* BaIn2 in #129, under uniaxial strain of -4.5% in the [110] direction: DFT-r2SCAN tension-positive uniaxial stress -3.223 GPa
* PtPdSi2 in #31: DFT-PBE cell volume per atom 15 A^3/atom
* MoPt2-type VPt2, -1.2% biaxial strain parallel to (100): DFT-r2SCAN cell volume per atom 14 A^3/atom; vs expt.: unstrained VPt2 (Immm): volume 14.39 Å³/atom (diffraction)
* YScB2O6 in #148, +3% biaxial strain parallel to (0001): DFT (LDA) directionally averaged hole effective mass (harmonic mean) 1.604 m₀, strain energy 17.10 meV atom⁻¹, average in-plane stress (σxx + σyy)/2 (tensile > 0) 8.875 GPa
* CoCrGe2 in #4, under uniaxial strain of -2% in the [001] direction: DFT-PBE unit-cell parameter a 4.774 Å, b lattice parameter 4.667 Å, lattice parameter c 4.661 Å, ρ 8.193 g/cm3, average nearest-neighbour interatomic distance 2.392 Å, shortest Co nearest-neighbour distance 2.367 Å
* TiFeH2 in #51: DFT-r2SCAN net magnetization 0.5 μ_B/atom
* SnPbSi2Ge4 in #82, +1% biaxial strain parallel to (001): DFT-r2SCAN relative change in the (001) interplanar spacing -0.837 %
* Cd6SSe2Te3 in #8: HSE06@PBE calculated E_gap 1.0 eV
* Cd2ZnS3 in #156: GW (G0W0@PBE) calculated E_gap 1.9 eV
* ScGaAl2O6 in #8: DFT-PBEsol (remark: doubtful) directionally averaged hole effective mass (harmonic mean) 2.494 m₀
* PbZrO3 in Pm-3m, at 5 GPa: BLYP (remark: without LO-TO splitting) maximum zone-center phonon frequency (no LO-TO splitting) 538 cm-1
* Sc3InAl2N6 in #5, -3% axial strain along [001] at fixed cross-section: PET-OMat-S (machine-learned potential) strain energy 12.61 meV atom⁻¹, tension-positive uniaxial stress -12.94 GPa